| Formula | Space group | Case | Method | Remark | Result | experimental value |
|---|---|---|---|---|---|---|
| cobalt(II) carbonate (CoCO$_3$) | R$\bar{3}$c | - | PBE+D3 | D3 may have made this false | spin moment of Co 2.48 μB | - |
| xenotime YPO4 | I41/amd | - | PBEsol | without LO-TO splitting | top optical phonon 1036 cm⁻¹ | highest zone-centre phonon = 1058 cm⁻¹ (Raman) |
| ferroelectric sodium nitrite | - | - | PBEsol | the highest of several in any direction | LO phonon at Γ 1365 cm⁻¹ | - |
| rock-salt lithium iodide | - | - | HSEsol | - | energy of formation -1.4 eV per atom | formation enthalpy = -64.6 kcal/mol (NaCl type, 298 K) |
| 1T-SnSe2 | P-3m1 | - | r2SCAN0 | - | energy of formation -0.4 eV per atom | formation enthalpy = -124.7 kJ/mol (298 K) |
| Ni2HfGa | Fm-3m | - | vdW-DF2 | - | lattice constant a 6.227 Å | a = 6.045 Å (diffraction) |
| tungsten(VI) oxytetrachloride (WOCl$_4$) | I4 | - | B3LYP | it relaxed far from the starting structure | lattice constant a 11.794 Å; lattice constant c 4.068 Å | a = 8.463, c = 3.989 Å (tetragonal, X-ray powder diffraction) |
| L12 Cu$_3$Au | - | - | HSE06, corrected for spin-orbit coupling | - | energy of formation -0.1 eV per atom | formation enthalpy = -29 kJ/mol (320 K) |
| FeSi-type PtAl | - | - | PBEsol | - | lattice constant a 4.869 Å | a = 4.855 Å (B20) |
| thiospinel zinc thiochromite | - | - | HSEsol | - | highest phonon at Γ with LO-TO splitting 414 cm⁻¹ | - |
| HgCl | I4/mmm | on the r2SCAN+rVV10 structure | AFQMC | - | cohesive energy 1.65 eV per atom | cohesive energy = 631.21 kJ/mol for Hg2Cl2 (enthalpy of atomisation at 298.15 K) |
| L21 Ni$_2$TaAl | - | - | revPBE | - | volume 14 Å³ per atom | - |